DFT results

1. Co3RuSi8 [R-3m, rhombohedral], biaxially strained by +2.4% in the (0001) plane: r2SCAN strain perpendicular to the (0001) plane -2.398 %
2. beta-CsCl: PBE+D3(BJ) (remark: without LO-TO splitting) highest phonon wavenumber at q = 0 (without LO–TO splitting) 99 cm^-1 [experiment: CsCl (Pm-3m): highest zone-centre phonon = 101 cm⁻¹ (film, far-infrared transmission)]
3. Ta2AsP [Pmm2]: PBE N(E) within ~0.4 eV of EF 0.196 states/eV per atom, ΔE relative to the P-6m2 ordered structure (25% unlike pairs) 7.679 meV atom⁻¹
4. SnPtSe4 [P-3m1], +1.5% uniaxial strain along [11-20]: LDA N(E) within ~0.2 eV of EF 0.204 states/eV per atom
5. VHfN2 [P4/mmm, tetragonal], FM ordering: LAK N(E) within ~0.4 eV of EF 0.353 states/eV per atom, spin polarization near the Fermi level 51.67 %, max. atomic spin moment ms 1.994 μ_B
6. pyrite-type RuS2, under 3 GPa pressure: PBEsol electron effective mass 0.33 mₑ
7. WV [Cmmm, orthorhombic], under biaxial strain of -4.5% in the (001) plane, other dimensions fixed: CHGNet 0.3.0 (machine-learned potential) strain energy per atom 110.5 meV atom⁻¹, average in-plane stress (σxx + σyy)/2 (tensile > 0) -27.52 GPa
8. PtCoFe6 [P4/mmm, tetragonal], biaxially strained by -0.5% in the (001) plane: PBEsol cell parameter a 4.022 Å, lattice parameter c 5.804 Å, density 10.42 g/cm^3, average nearest-neighbor distance 2.457 Å, shortest Co nearest-neighbour distance 2.434 Å, longest center-to-vertex distance in the Co coordination polyhedron 2.434 Å
9. δ′-NbN [P63/mmc], +0.8% biaxial strain in the (0001) plane: PBE lowest q = 0 optical phonon frequency ν_opt (minus sign if imaginary) 161.4 cm^-1
10. YN [P6_3/mmc, hexagonal], initialized in the NiAs-type phase: PBEsol energy relative to the rock-salt phase 364.4 meV atom⁻¹
11. Li2HOI [Pnma, orthorhombic]: PBEsol formation energy -1.53 eV per atom
12. La2Si2O7 [P2_1/m, monoclinic]: MACE-MPA-0+D3(BJ) (machine-learned potential) bulk modulus B0 94 GPa
13. rock-salt ScN [Fm-3m], at 10 GPa: rSCAN volume 10.9 A^3/atom [experiment: ScN (Fm-3m) at ambient pressure: volume = 10.94 Å³/atom (diffraction)]
14. BiSbTe3 [Cm]: HSEsol computed VBM–CBM gap 0.36 eV
15. ZrAgZnC2 [I-4m2], -2.4% biaxial strain in the (001) plane: PET-OMAD-S (machine-learned potential) volume 17.8 A^3/atom
16. Pt: GFN1-xTB (tight binding) volume 17.3 A^3/atom [experiment: volume = 15.08 Å³/atom (diffraction)]